DFT results

Sn4S5Se3 (R3m), -2.25% uniaxial strain along [1-100]; r2SCAN; computed smallest direct gap: 0.828 eV; vs experiment: unstrained SnS1.25Se0.75 (alloy, P-3m1): optical gap 1.71 eV (300 K, piezoreflectance)